{"compound": "alpha-triniobium octabromide", "method": "HSE06+D3(BJ)", "calculated bandgap energy [eV]": 0.00, "lab value": "Nb3Br8 (layer-dimerized low-temperature phase, R-3m): optical gap = 0.37 eV (single crystal, FTIR transmission spectroscopy)"}